* Pb3GeHg2Te6 [Cmmm, no. 65]: DFT-r2SCAN average volume per atom 31.4 A^3/atom
* Zr3Al2 [P4/mbm, no. 127], at 10 GPa: DFT-r2SCAN average volume per atom 19.0 A^3/atom
* Ti7Ni [Im-3m, no. 229]: DFT-r2SCAN average volume per atom 16.0 A^3/atom
* NaCl-type YSb: DFT-HSE06 average volume per atom 29.7 A^3/atom [observed: volume 29.28 Å³/atom (diffraction)]